Computed values

Within r²SCAN, MnPdGe [P-62m, No. 189] is found to have a site magnetic moment (max.) of 3.92 μB, a net magnetization of 0.92 T, a spin polarization ratio at the Fermi energy (absolute value) of 0.00 % and an energy advantage of parallel spin alignment over the best alternative arrangement of 9 meV per magnetic atom. In the lab, it shows a saturation moment per atom of 1.167 μB (powder, 6 K, saturation magnetization).

Within r2SCAN+U, lammerite-beta (Cu3(AsO4)2) is found to have a site magnetic moment (max.) of 0.74 μB, a net magnetization of 0.00 T and an energy advantage of parallel spin alignment over the best alternative arrangement of -9 meV per magnetic atom.

Within r²SCAN, pyrochlore Er2V2O7 (remark: 4f moments left out) is found to have a site magnetic moment (max.) of 0.83 μB, a net magnetization of 0.19 T, a spin polarization ratio at the Fermi energy (absolute value) of 100 % and an energy advantage of parallel spin alignment over the best alternative arrangement of 10 meV per magnetic atom.

Within r2SCAN+U, Ca2YMn3O9 [Pnma] (remark: the magnetic order is undecided) is found to have a site magnetic moment (max.) of 3.02 μB, a net magnetization of 0.73 T, a spin polarization ratio at the Fermi energy (absolute value) of 100 % and an energy advantage of parallel spin alignment over the best alternative arrangement of 3 meV per magnetic atom.

Within r²SCAN, Gd2ZrO5 [Cmcm, No. 63] is found to have a site magnetic moment (max.) of 6.83 μB, a net magnetization of 0.00 T and an energy advantage of parallel spin alignment over the best alternative arrangement of -4 meV per magnetic atom.

MgFe3O5 [Cmcm, No. 63] was studied in r2SCAN+U, where its site magnetic moment (max.) equals 3.88 μB, its net magnetization equals 0.00 T and its energy advantage of parallel spin alignment over the best alternative arrangement equals -94 meV per magnetic atom.

MnNi3Ge2 [P63/mmc] was studied in r²SCAN, where its site magnetic moment (max.) equals 3.85 μB, its net magnetization equals 0.00 T, its spin polarization ratio at the Fermi energy (absolute value) equals 0.00 % and its energy advantage of parallel spin alignment over the best alternative arrangement equals -16 meV per magnetic atom.

Sc3Mn4Ge4 [Immm, No. 71] was studied in r²SCAN, where its site magnetic moment (max.) equals 3.46 μB, its net magnetization equals 0.00 T, its spin polarization ratio at the Fermi energy (absolute value) equals 0.00 % and its energy advantage of parallel spin alignment over the best alternative arrangement equals -117 meV per magnetic atom.